[DFT-PBEsol] Na4HgP2 [R-3m, no. 166] (remark: doubtful): static k value = 9.9
[DFT-PBE] Hg5Se2Te3 [C2], -3% biaxial strain in the (001) plane: strain energy per atom = 9.398 meV atom⁻¹, mean in-plane stress σ∥ (positive = tensile) = -1.483 GPa
[DFT-PBEsol] HgMnSSe [Cm, no. 8], (001) in-plane biaxial strain of +4.5%: highest spin moment of any atom = 4.147 Bohr magnetons, strain energy per atom = 21.88 meV atom⁻¹, mean in-plane stress σ∥ (positive = tensile) = 3.243 GPa
[PET-MAD-S 1.6 (machine-learned potential)] Ga3AlN3P [P3m1, no. 156]: minimum optical phonon frequency ω_min at the Γ point (imaginary modes negative) = 87.72 cm-1
[DFT-PBEsol] MnCoNi2 [Pmmm], +1% uniaxial strain along [001]: V/N = 10.7 A^3/atom
[HSE06@PBE] In2Al5PAs6 [Cm, no. 8]: theoretical band gap Eg = 1.92 eV
[HSE06@PBE] Ge2ZrHfO6 [P4/mmm, no. 123]: theoretical band gap Eg = 2.70 eV
[PBE+D3(BJ)] Mo4SSe7 [P3m1, no. 156], (0001) in-plane biaxial strain of +1.6%: effective mass of electrons = 0.68 m_e
[DFT (LDA)] In3GaP4 [I-43m]: ρ_calc = 5.925 g/cm3, avg. NN distance rNN = 2.510 Å, lattice parameter along the a axis = 6.706 Å, mean distance d_avg of the 2 nearest atoms from the P site = 2.562 Å
[DFT-PBEsol] K2PdC2 [P-3m1] (remark: doubtful): hole effective mass (harmonic mean over directions) = 0.739 m_e
[PET-OMat-S (machine-learned potential)] Ti3Nb2WN6 [Cmmm, no. 65] (remark: without LO-TO splitting): highest phonon wavenumber at q = 0 (without LO–TO splitting) = 622 cm-1
[SevenNet-0 (machine-learned potential)] K3NaCr2O8 [P-3m1], +1% uniaxial strain along [0001]: V/N = 16.9 A^3/atom [experiment: unstrained K3NaCr2O8 (P-3m1): volume = 15.96 Å³/atom (diffraction)]
[DFT-PBEsol] wurtzite gallium arsenide: V/N = 22.7 A^3/atom [experiment: GaAs (F-43m): volume = 22.59 Å³/atom (diffraction)]
[PET-MAD-S 1.6 (machine-learned potential)] CuPt-ordered InGaSb2: V/N = 32.0 A^3/atom
[DFT-PBEsol] Hf5N5O2 [C2/m, no. 12], -1.5% [010] uniaxial strain, lateral dimensions fixed: theoretical band gap Eg = 0.00 eV
[PBEsol+U] CaCr2O4 [Fd-3m], spins ferromagnetic: magnetization M = 0.86 μB per atom
[DFT-PBEsol] HfMn [Pm-3m] (remark: doubtful): bulk modulus B0 = 170 GPa
[DFT-PBEsol] InGaAl2Se6 [R3]: V/N = 21.8 A^3/atom
[DFT-PBE] W3MoO12 [Pmm2, no. 25], uniaxial strain ∥ [010]: -1.2%: lattice parameter along the a axis = 5.379 Å, cell parameter along the b axis = 10.57 Å, c = 4.034 Å, ρ_calc = 6.076 g/cm3, avg. NN distance rNN = 1.828 Å, distance from oxygen to the closest atom in its first coordination shell = 1.715 Å
[MACE-MPA-0 (machine-learned potential)] Ni2Al5 [I4/mmm], +2.4% uniaxial strain along [110]: V/N = 14.1 A^3/atom
[PBE+D3(BJ)] W2MoReSe8 [P3m1, no. 156], uniaxial strain ∥ [1-100]: -1%: theoretical band gap Eg = 0.00 eV
[RPBE] bcc chromium: density of electronic states g(E) within roughly 0.2 eV on either side of the Fermi level = 0.670 states/eV per atom, mean magnitude of the group velocity on the Fermi surface = 5.396 10⁵ m/s
[WC] Al2Ir [P4/mmm, no. 123]: density of electronic states g(E) within roughly 0.4 eV on either side of the Fermi level = 0.334 states/eV per atom
[CHGNet 0.3.0 (machine-learned potential)] WZ aluminum arsenide (remark: without LO-TO splitting): highest phonon wavenumber at q = 0 (without LO–TO splitting) = 202 cm-1 [experiment: AlAs (zinc blende, F-43m): highest zone-centre phonon = 363 cm⁻¹ (Raman)]